Simulation summary

ReW2O9 (space group Cmmm), -0.75% uniaxial strain along [100] / PET-OMAD-S (machine-learned potential) / energy relative to the unstrained cell: 0.531 meV/atom / uniaxial stress, positive in tension: -1.651 GPa
CdCl2-type CoCl2 / rVV10 (remark: without LO-TO splitting) / highest zone-center phonon frequency: 248 cm⁻¹
Li7TaO6 (space group R3), -1.5% uniaxial strain along [0001], other dimensions held / HSE06@PBE / calculated smallest direct gap: 6.764 eV
RuFe2Pd (space group P4/mmm), -2.4% biaxial strain in the (001) plane / r²SCAN+rVV10 (remark: doubtful) / density of states within about 0.4 eV of the Fermi level: 0.766 states/eV per atom / largest spin moment on one atom: 3.352 μB
Heusler Co2FeIn (space group Fm-3m) / PBE / net magnetic moment: 1.28 μB per atom
TlGaSeTe (space group C2) / PBE / volume: 31.3 Å³ per atom
RuLaBa2O6 (space group P-1), -1% uniaxial strain along [100] / PBEsol / volume: 15.3 Å³ per atom [measured: unstrained RuLaBa2O6 (P-1): volume 15.59 Å³/atom (diffraction)]
RuIrSi2 (space group Pmn2_1), on the lattice of IrNiSi2 / r2SCAN / density of states within about 0.2 eV of the Fermi level: 0.677 states/eV per atom
Ni5CoFeMn (space group P4/mmm), on the lattice of MnFePtNi5 / LDA / largest spin moment on one atom: 2.886 μB
Al2GaN3 (space group P6_3mc) / GLLB-SC / calculated band gap: 4.80 eV [measured: Al2GaN3 (alloy, P63mc): band gap 4.87 eV (film, optical transmittance and reflectance)]
Cr3Ti4N7 (space group C2/m) / PBEsol / net magnetic moment: 0.41 μB per atom
Hf2ZrTiS8 (space group P-42m), at 2.5 GPa / PBE (remark: doubtful) / mean electron effective mass: 0.62 electron masses